Q: What does AK13 give for Y substituting for Sr in SrSiO₃ in Pm3̄m (1 of 8 replaced) (remark: doubtful)?
A: The total spin moment ms of the cell is 0.408 Bohr magnetons and the largest on-site spin moment is 0.042 Bohr magnetons.

Task: estimate the HSE06 result for the (001) surface plane of AuBiTe in P2₁3 (10.3 Å thick).
Answer: calculated smallest direct gap 0.399 eV

Task: estimate the HSE12 result for Ir substituting for Pt (site 3 of 4) in Mg₂RuPt₉ in P4/mmm (1 of 18 replaced).
Answer: DOS within ~0.4 eV of EF 0.502 states/eV per atom

Q: What does HSE06 give for a (11-20) film of ZnSnSbBi (about 9 Å thick (on the ordered crystal's own axes), with P for the outermost Bi)?
A: The calculated band gap is 0.6 eV.

Q: What does PET-MAD-S 1.6 (machine-learned potential) give for Ca substituting for La in La₃Pt₄ in R3̄ (1 of 12 replaced)?
A: The substitution energy is 0.8 eV.

Task: estimate the optB88-vdW result for a sheet of V2MoTe6 in C2/m (2 layers) (remark: doubtful).
Answer: DOS within ~0.2 eV of EF 0.384 states/eV per atom

Task: estimate the r2SCAN result for PdAu₇ in Fm3̄m.
Answer: cell parameter a 8.190 Å

Q: What does vdW-DF2 give for a two-dimensional structure of AsP in P2₁/m (1 monolayer) (remark: doubtful: it includes the strain energy of another functional's geometry)?
A: The ΔHf is 0.2 eV atom⁻¹.

Q: What does PBEsol give for a neutral Al vacancy (6-fold site) in Al2O3 in P63/mmc (40-atom cell)?
A: The total spin moment ms of the cell is 2.973 Bohr magnetons and the largest on-site spin moment is 0.396 Bohr magnetons.

Q: What does PBEsol give for the (100) surface plane of RhPt₃ in I4/mmm (3.9 Å thick)?
A: The electron work function is 5.7 eV.

Task: estimate the TM result for Zn substituting for B in chalcopyrite CuBS₂ (1 of 10 replaced) (remark: doubtful: it includes the strain energy of another functional's geometry).
Answer: substitution energy 0.1 eV

Q: What does N12-SX give for S substituting for Cl (4-fold site) in RbLiCl2 in Cmcm (1 in 24)?
A: The calculated maximum bandgap in the neighbourhood of the Fermi energy is 3.505 eV, the calculated energy gap between occupied and unoccupied states is 1.747 eV, the total spin moment ms of the cell is 1 Bohr magnetons and the largest on-site spin moment is 0.529 Bohr magnetons.

Q: What does PBEsol give for Rb substituting for Ba (6-fold site) in Ba₃Mg₂As₄ in C2/m (1 of 12 replaced)?
A: The substitution energy is 1.8 eV.

Q: What does r²SCAN+rVV10 give for WHfTe₃S in Cm?
A: The ΔHf is -0.5 eV atom⁻¹.

Q: What does r²SCAN+D3(BJ)+SOC give for V₄SiSb₂ in C2/c?
A: The DOS within ~0.4 eV of EF is 0.781 states/eV per atom.

Task: estimate the optB88-vdW result for Pt₂AuZn₇ in P3m1.
Answer: DOS within ~0.4 eV of EF 0.303 states/eV per atom

Q: What does HISS give for Ti₂CoNi₂Si₄ in P3m1?
A: The DOS within ~0.4 eV of EF is 0.205 states/eV per atom.

Task: estimate the HSE06 result for the (001) surface plane of BeP₂ in C2/c (11.2 Å thick).
Answer: ionization energy 4.8 eV

Q: What does HSE06 give for a neutral S-site vacancy (next to 2 Mo and 1 W) in a sheet of ZrWMoS₆ (pure-element reservoirs, 27-atom supercell) (remark: doubtful: it includes the strain energy of another functional's geometry)?
A: The energy of formation is 3.2 eV.

Task: estimate the r2SCAN result for the (100) surface plane of Mg₃PdCu in Cmcm (8.9 Å thick).
Answer: mean nearest-neighbour distance 2.645 Å, height difference between the highest and lowest nuclei in the film 6.980 Å and min. internuclear distance 2.581 Å

Task: estimate the HISS+SOC result for the (001) surface plane of Sr₅O₄ in I4/m (10.4 Å thick).
Answer: ionization energy 2.2 eV

Q: What does r²SCAN+rVV10 give for a sheet of PdGeSe4?
A: The ionization energy is 5.9 eV.

Task: estimate the HSE06 result for Sr₂P₂O₇ in C2/m.
Answer: atomic volume 15 Å³ per atom
In the lab, Sr2P2O7 (Pna21) shows a volume of 14.42 Å³/atom (diffraction).

Task: estimate the PBEsol result for Ge substituting for C (site 3 of 3) in Ti₈C₅ in R3̄m (1 of 10 replaced) (remark: doubtful: the average over energy may be far from the value at the Fermi level itself, and can even change the other way).
Answer: DOS within ~0.4 eV of EF 0.549 states/eV per atom